{"compound": "CoVO₄", "space_group": "Cmmm", "system": "(010) biaxial strain, ε∥ = +1%, ε⊥ = 0", "method": "DFT-PBEsol", "average nearest-neighbor distance [Å]": 1.872, "minimum first-shell distance around V [Å]": 1.886, "longest V–neighbour distance in the first coordination sphere [Å]": 1.896}
{"compound": "TiTaNbC₃", "space_group": "P3̄m1", "system": "P3̄m1 ordering, 33% unlike pairs", "method": "SevenNet-0 (machine-learned potential)", "single-crystal elastic constant C44 [GPa]": 165.2, "ν (Hill average)": 0.296, "longitudinal sound speed in the polycrystalline material [km s⁻¹]": 7.096, "vt (polycrystal) [km s⁻¹]": 3.817, "Debye temperature derived from elastic moduli [K]": 571.0}
{"compound": "anti-Ruddlesden-Popper Sr₄P₂O", "space_group": "I4/mmm", "method": "HSE06@PBE", "computed band gap Eg [eV]": 2.06}
{"compound": "PdIrAl₄", "space_group": "P4/mmm", "method": "PET-OMat-S (machine-learned potential)", "enthalpy of formation [eV/atom]": -0.57}
{"compound": "MgMn₅S₃Se₃", "space_group": "P3m1", "system": "ε_biax = -1.5% in the (101̄0) plane", "method": "MACE-MPA-0 (machine-learned potential)", "E(ε) − E(0) [meV/atom]": 1.888, "average in-plane normal stress (+ tensile, − compressive) [GPa]": -0.815}
{"compound": "ordered Hf₀.₅Zr₀.₅S₂", "system": "free-standing 2D crystal, uniaxial ΔL/L0 = +3% along the in-plane direction orthogonal to a shortest lattice vector", "method": "optB88-vdW", "harmonic average of the effective mass of holes over crystal directions [m0]": 0.256, "E(ε) − E(0) [meV/atom]": 8.444, "2D uniaxial stress σ (positive in tension) [N/m]": 2.317}
{"compound": "AlCl₃ (aluminum chloride)", "space_group": "C2/m", "system": "(001) biaxial strain, ε∥ = -2.25%, ε⊥ = 0", "method": "HSE06@PBE", "computed band gap Eg [eV]": 6.57}
{"compound": "ordered Ge₀.₅Si₀.₅O₂", "space_group": "C2", "method": "revPBE", "remark": "doubtful: it includes the strain energy of another functional's geometry", "enthalpy of formation [eV/atom]": -2.08}
{"compound": "Li₃Ti₈O₁₆", "space_group": "P4̄m2", "system": "uniaxial strain ∥ [001]: +3%, transverse dimensions constant", "method": "GFN1-xTB (tight binding)", "computed band gap Eg [eV]": 0.00}
{"compound": "TiWAl₂", "space_group": "Pmmm", "system": "under +6.75% shear between [001] and [010]", "method": "DFT (r2SCAN)", "average nearest-neighbor distance [Å]": 2.708, "minimum first-shell distance around Ti [Å]": 2.731, "longest Ti–neighbour distance in the first coordination sphere [Å]": 2.916}
{"compound": "3C-silicon carbide", "system": "under uniaxial strain of -0.75% in the [110] direction", "experimental value": "unstrained SiC (zincblende, F-43m): electron mass = 0.31 m_e", "method": "GFN1-xTB (tight binding)", "remark": "doubtful", "me* [m0]": 0.43}
{"compound": "MnMgCl₂Br₂", "space_group": "C2/m", "method": "rVV10", "mean atomic volume [Å3/atom]": 25.1}
{"compound": "Sn5Si2C3", "space_group": "Cm", "system": "on the lattice of Ge5Si2C3", "method": "DFT-PBEsol", "average nearest-neighbor distance [Å]": 2.030, "average first-shell bond length around the Sn site [Å]": 2.506}
{"compound": "Si₂CN₄", "space_group": "Aea2", "system": "ε_biax = +2.4% in the (001) plane", "method": "DFT-PBEsol", "remark": "doubtful", "E(ε) − E(0) [meV/atom]": 18.47}
{"compound": "ZrWN₂", "space_group": "P6̄", "system": "(101̄0) biaxial strain, ε∥ = -1.5%, ε⊥ = 0", "method": "MACE-MPA-0 (machine-learned potential)", "E(ε) − E(0) [meV/atom]": 8.557, "average in-plane normal stress (+ tensile, − compressive) [GPa]": -8.489}
{"compound": "Ca3W2O9", "space_group": "R-3c", "method": "DFT (LDA)", "mean atomic volume [Å3/atom]": 11.8}
{"compound": "Cd₂AsCl", "space_group": "R3m", "system": "ε_biax = +0.8% in the (0001) plane", "method": "DFT-PBEsol", "remark": "without LO-TO splitting", "highest phonon wavenumber at q = 0 (without LO–TO splitting) [1/cm]": 208}
{"compound": "MoS2", "system": "sheet", "method": "DFT (LDA)", "ionization energy [eV]": 6.23}
{"compound": "KAsCO", "space_group": "R3m", "method": "DFT-PBEsol", "enthalpy of formation [eV/atom]": -0.45}
{"compound": "theta-Ga2Cu", "space_group": "P4/mmm", "method": "DFT-PBE", "near-Fermi-level density of states (DOS, window half-width ≈ 0.2 eV) [states/eV per atom]": 0.354}
{"compound": "ordered Hf₀.₇₅Ti₀.₂₅O₂", "space_group": "C222", "method": "DFT (r2SCAN)", "mean atomic volume [Å3/atom]": 13.2}
{"compound": "Fe₃Pt₂Ni₃", "space_group": "P4mm", "system": "under uniaxial strain of -4.5% in the [110] direction", "method": "EAM (force field)", "E(ε) − E(0) [meV/atom]": 11.91, "uniaxial stress σ (positive in tension) [GPa]": -8.418}
{"compound": "Mn₂Fe₂Co", "space_group": "Cm", "system": "(001) biaxial strain, ε∥ = +3.6%, ε⊥ = 0", "method": "DFT-PBEsol", "remark": "doubtful", "near-Fermi-level density of states (DOS, window half-width ≈ 0.2 eV) [states/eV per atom]": 1.431, "electron spin polarization in an energy window around EF [%]": -12.04, "maximum atom-resolved spin moment [Bohr magnetons]": 1.677, "E(ε) − E(0) [meV/atom]": 37.33, "average in-plane normal stress (+ tensile, − compressive) [GPa]": 14.76}
{"compound": "Pb₂CuH₆", "space_group": "I4/mmm", "method": "DFT (r2SCAN)", "mean atomic volume [Å3/atom]": 10.9}
{"compound": "BaPbSn2O6", "space_group": "Amm2", "system": "-4.5% biaxial strain in the (100) plane", "method": "PET-OMat-S (machine-learned potential)", "mean atomic volume [Å3/atom]": 13.7}
{"compound": "LiCdPO₄", "space_group": "I4̄", "system": "(110) biaxial strain, ε∥ = +1.6%, ε⊥ = 0", "method": "DFT-PBE", "remark": "without LO-TO splitting", "highest phonon wavenumber at q = 0 (without LO–TO splitting) [1/cm]": 954}
{"compound": "Cu₃ZnO₄", "space_group": "Pm3̄m", "method": "DFT-PBE", "mean atomic volume [Å3/atom]": 9.7}
{"compound": "Ga₄P₂AsSb", "space_group": "Pm", "method": "PBE+D3(BJ)", "mean atomic volume [Å3/atom]": 23.2}
{"compound": "NaMn₂Si₃O₉", "space_group": "P1̄", "method": "PBE+U", "total magnetic moment per atom [μB per atom]": 0.60}
{"compound": "Hf2ZrSi3N8", "space_group": "P1", "system": "+1% biaxial strain in the (010) plane", "method": "optB88-vdW", "remark": "doubtful", "me* [m0]": 1.05}
{"compound": "WSeS (tungsten sulfoselenide)", "space_group": "Cm", "experimental value": "WSeS (P3m1): optical gap = 1.84 eV (film, 1 layer, photoluminescence band centre)", "method": "HSE06@PBE", "computed band gap Eg [eV]": 1.36}
{"compound": "Hf₃Nb₃Al₆C₁₀", "space_group": "P3̄m1", "method": "PET-OMat-S (machine-learned potential)", "mean atomic volume [Å3/atom]": 11.7}